| compound | symmetry | system | functional | remark | result | lab value |
|---|---|---|---|---|---|---|
| Sb2O2Se | I4/mmm, no. 139 | - | HSE06 | doubtful: it includes the strain energy of another functional's geometry | formation energy per atom -0.8 eV per atom | - |
| Lu5Co4Cu | P4/mmm | - | HSE06 | - | magnetization M 0.3 μB/atom | - |
| L12 MnNi3 | Pm-3m | +1.6% biaxial strain in the (001) plane | HSE06 | - | softest optical mode frequency at q = 0 (negative if unstable) 192.0 cm-1 | - |
| Sr3Sc2Cu2O5S2 | I4/mmm | on the lattice of Sr3Sc2Cu2O5Se2 | HSE06 | - | calculated band-gap energy 2.7 eV | unstrained Sr3Sc2Cu2O5S2 (I4/mmm): band gap = 3.3 eV (polycrystal, 295 K, diffuse reflectance) |